DFT results

We ran PBEsol on Re3Pt12Co [P4/mmm] and found that its magnetization M is 0.15 μB/atom.
We ran PBEsol on full-Heusler Co2FeSi and found that its magnetization M is 1.31 μB/atom. In the lab, it shows a saturation moment per atom of 1.48 μB (1.8 K, SQUID magnetometry).
We ran BEEF-vdW on full-Heusler FeCo2In and found that its magnetization M is 1.29 μB/atom.
We ran r2SCAN on an atomically thin sheet of CrOCl (ε_yy = +1%, other strain components zero, y in-plane and ⊥ shortest lattice vector) and found that its magnetization M is 1.00 μB/atom.
We ran HSE06+D3(BJ) on Ti3VS3Se5 [P3m1] (uniaxial [1-100] strain of +1.5%) and found that its magnetization M is 0.09 μB/atom.
We ran r2SCAN on MnFe2Pt2Co5 [P4/mmm] and found that its magnetization M is 1.96 μB/atom.
When MnIrO4 [P2_1] is calculated with HSE06+D3(BJ) (remark: doubtful), the magnetization M is 0.33 μB/atom.
When MgV2O5 [Cmcm] is calculated with HSE12, the magnetization M is 0.25 μB/atom.